Computed values

r2SCAN+rVV10 predicts that Hg₃Sb₂Se₆ in I-43m, no. 217 has a magnetic moment of 0.00 μB per atom.
r2SCAN+rVV10 predicts that TlLiHPO₃ in P31c, no. 159 has a volume of 14.6 Å³ per atom. When TlLiHPO3 (C2) is measured, the volume is 13.84 Å³/atom (diffraction).
r²SCAN predicts that Ag₂BaGeS₄ in I-42m, no. 121 has a density of 4.85 g/cm³, an energy above competing phases of -33 meV/atom and a cohesive energy of 3.87 eV/atom. In experiments on it, the density is 4.93 g/cm³ (tetragonal, calculated from X-ray cell).
r²SCAN gives Bi₂Li₃K in P6₃/mmc, no. 194 a formation energy of -0.51 eV per atom.